When BeAlSiO₄(OH) [P2₁/c, monoclinic] is calculated with r2SCAN meta-GGA, the volume is 9 Å³ per atom. When it is measured, the volume is 8.67 Å³/atom (diffraction).
We ran r2SCAN meta-GGA on ZnBeO2 [Pna21] and found that its volume is 9 Å³ per atom.
We ran r²SCAN+rVV10 on Na₂NbI₆ [P321, trigonal] and found that its volume is 37 Å³ per atom.
When YCoOs [Imma, orthorhombic] is calculated with r2SCAN meta-GGA, the volume is 17 Å³ per atom.
When Ac₄Ir₂I [R-3m, rhombohedral] is calculated with r²SCAN+D4, the volume is 36 Å³ per atom.
When Bi3InS6 [P21/m] is calculated with HSE06+D3, the volume is 23 Å³ per atom.
When Sc₄C₂Cl₅ [C2/m, monoclinic] is calculated with r²SCAN+rVV10, the volume is 19 Å³ per atom.
When AgSbTe [Pnma, orthorhombic] is calculated with r2SCAN meta-GGA, the volume is 33 Å³ per atom.
We ran r²SCAN+rVV10 on CdBeO2 [I-42d] and found that its volume is 10 Å³ per atom.
When Cu₂NiMn₃O₈ [P4₃32, cubic] is calculated with r2SCAN meta-GGA, the volume is 10 Å³ per atom.
We ran r2SCAN meta-GGA on CuSn₂As₃ [Cc, monoclinic] and found that its volume is 26 Å³ per atom.
We ran r2SCAN meta-GGA on Cs2HgO2 [I4/mmm] and found that its volume is 28 Å³ per atom. In experiments on Cs2HgO2 (I4/mmm), the volume is 27.46 Å³/atom (diffraction).
When RuPt3 [P4/nmm] is calculated with r2SCAN meta-GGA, the volume is 15 Å³ per atom.
When SrAl₂Ge₂ [P-3m1, trigonal] is calculated with r2SCAN meta-GGA, the volume is 23 Å³ per atom.
We ran r2SCAN meta-GGA on Zr₂BeAs [P2₁/m, monoclinic] and found that its volume is 17 Å³ per atom.
When La₄Si₃ [I-43d, cubic] is calculated with DFT (PBEsol), the volume is 27 Å³ per atom.
When Be₈Sn₇GeAs₁₆ [I-4, tetragonal] is calculated with HSE06 hybrid DFT, the volume is 22 Å³ per atom.
We ran r²SCAN+rVV10 on Sn15VTe16 [Im-3m] and found that its volume is 31 Å³ per atom.
When Sc₂HfN [Immm, orthorhombic] is calculated with r2SCAN meta-GGA, the volume is 18 Å³ per atom.
When PdAu [I4₁/amd, tetragonal] is calculated with r2SCAN meta-GGA, the volume is 16 Å³ per atom.
We ran r²SCAN+rVV10 on CsHg [P-1, triclinic] and found that its volume is 46 Å³ per atom.
When Pb₂Mg(BO₃)₂ [C2/c, monoclinic] is calculated with r2SCAN meta-GGA, the volume is 12 Å³ per atom.
We ran r2SCAN meta-GGA on Mg3Ni2Si2 [Immm] and found that its volume is 16 Å³ per atom.
When CdTeI [C2/m, monoclinic] is calculated with HSE06+D3, the volume is 35 Å³ per atom.